Calculated properties

GGA-PBEsol run on Na2Mg2CS (space group P4mm, #99) finished: volume = 18.0 Å³/atom
B3LYP run on Ge2Bi2Te5 (space group Cm) finished: computed lowest direct band-gap energy E_dir = 0.742 eV
PET-OMat-S+D3(BJ) (machine-learned potential) run on antimony(III) sulfide (space group R-3m, #166), under biaxial strain of -2.4% in the (0001) plane finished: volume = 23.3 Å³/atom [experiment: unstrained Sb2S3 (Pnma): volume = 24.36 Å³/atom (diffraction)]
MACE-MPA-0+D3(BJ) (machine-learned potential) run on Mo2S3Se (space group P3m1, #156), uniaxially strained by +3% along [1-100], zero transverse strain finished: strain energy per atom = 13.12 meV/atom, stress along the uniaxial loading direction (positive for tension) = 7.324 GPa
MACE-MPA-0 (machine-learned potential) run on Y2CoMnO6 (space group P-6m2, #187) finished: lowest optical-branch frequency at the BZ center (negative for an imaginary mode) = 59.94 1/cm
GGA-PBEsol run on Li6PBi (space group P-6m2), -1.5% biaxial strain in the (0001) plane finished: volume = 17.3 Å³/atom
vdW-DF run on SrZrO3 (space group Imma) finished: formation energy from the elements = -3.59 eV/atom [experiment: SrZrO3 (Pnma): formation enthalpy = -1767.3 kJ/mol (298 K)]
HSE run on Mn2SeTe (space group P2/m, #10), uniaxially strained by +3% along [001], zero transverse strain finished: magnetization M = 0.00 μ_B/atom
r2SCAN+rVV10 run on Pb2Si3Ge5 (space group R3m), on the lattice of Sn2Si3Ge5 finished: computed band-gap energy = 0.00 eV
r²SCAN run on Sc2InGa2N5 (space group R3m, #160) finished: computed band-gap energy = 2.00 eV
vdW-DF-cx run on TiNbRu4IrAl3 (space group Amm2, #38), biaxially strained by -2.25% in the (100) plane, cell otherwise fixed (remark: doubtful) finished: average DOS within approximately ±0.2 eV of the Fermi level = 0.388 states/eV per atom
PBE0@PBE run on CaBi2O4 (space group Imma, #74) finished: computed lowest direct band-gap energy E_dir = 3.314 eV
GGA-PBE run on tungsten(IV) selenide, nanosheet, strained +1% along both in-plane axes (remark: without LO-TO splitting) finished: highest optical phonon frequency at Γ = 297 1/cm
r²SCAN run on VNbC2 (space group R-3m, #166) finished: volume = 10.1 Å³/atom
SevenNet-0 (machine-learned potential) run on SnHfO2S (space group P4/mmm) finished: c44 = 25.84 GPa, isotropic Poisson ratio (VRH) = 0.303, longitudinal acoustic velocity (polycrystalline average) = 5.442 km s⁻¹, speed of sound (shear waves, polycrystal) = 2.892 km s⁻¹, Debye temperature from elastic constants = 373.2 K
rev-vdW-DF2 run on stannic selenide, nanosheet finished: CBM depth below vacuum = 5.47 eV
HSE06@PBE run on silicon(IV) oxide (space group P6_322, #182), under biaxial strain of -1.2% in the (0001) plane finished: computed lowest direct band-gap energy E_dir = 7.345 eV [experiment: unstrained SiO2 (P42/mnm): optical gap = 8.75 eV (single crystal, 290 K, optical absorption threshold)]
r²SCAN run on ScInSn (space group F-43m, #216) finished: lowest optical-branch frequency at the BZ center (negative for an imaginary mode) = 95.59 1/cm
GGA-PBE run on Zn2SSe (space group R3m, #160), +1.5% [1-100] uniaxial strain finished: average Poisson strain = -0.418 %
GGA-PBE run on CoFe (space group R-3m), started as R-3m finished: formation energy from the elements = 0.07 eV/atom
GGA-PBEsol run on Al2AsSb (space group C222, #21) finished: hole effective mass (harmonic mean over directions) = 0.205 m0, G_VRH = 33.35 GPa, aggregate Young's modulus Y (VRH) = 84.79 GPa, isotropic Poisson ratio (VRH) = 0.271, Vickers hardness H_V from an empirical formula = 5.035 GPa
DFT-LDA run on CdSnF4 (space group R-3m, #166) finished: bulk modulus B = 103 GPa
GGA-PBEsol run on GeSi7 (space group I-42m, #121) finished: electron band mass = 0.32 m0
PET-OMAD-S (machine-learned potential) run on Cd2Zn6S7Se (space group P3m1, #156), under biaxial strain of +0.8% in the (0001) plane finished: volume = 21.1 Å³/atom
GGA-PBEsol run on CuGe2 (space group Fmmm) finished: volume = 15.7 Å³/atom
GGA-PBE run on HfMoCN (space group R3m, #160) finished: mass per unit volume = 11.12 g/cm³, mean nearest-neighbour (NN) spacing = 2.203 Å, cell parameter a = 3.166 Å, c-axis lattice parameter = 15.51 Å, average distance from the Mo site to its 6 nearest neighbors = 2.229 Å
PBE+D3(BJ) run on Mo2ReS5Se (space group P3m1, #156), shear strain of +3.6% between the [1-100] and [0001] directions finished: magnetization M = 0.06 μ_B/atom
rev-vdW-DF2 run on SnMoSe4 (space group P-6m2, #187), under biaxial strain of -3% in the (0001) plane (remark: doubtful) finished: strain energy per atom = 13.65 meV/atom
DFT-LDA run on W3VS8 (space group P-6m2, #187), under biaxial strain of -0.75% in the (0001) plane (remark: doubtful: the run may have ended in a false, metastable or unconverged electronic or spin state) finished: spin polarisation near the Fermi level = -2.42 %, largest local spin magnetic moment μ_spin = 0.116 Bohr magnetons
r2SCAN+rVV10 run on MoReS4 (space group P-6m2, #187) finished: average DOS within approximately ±0.2 eV of the Fermi level = 0.552 states/eV per atom
r²SCAN run on MgZnSn2O6 (space group R3, #146), pressure: 4 GPa finished: electron band mass = 0.27 m0
SevenNet-l3i5+D3(BJ) (machine-learned potential) run on LaYTa2O8 (space group P2, #3), +0.8% [001] uniaxial strain finished: strain energy per atom = 0.467 meV/atom, stress along the uniaxial loading direction (positive for tension) = 1.457 GPa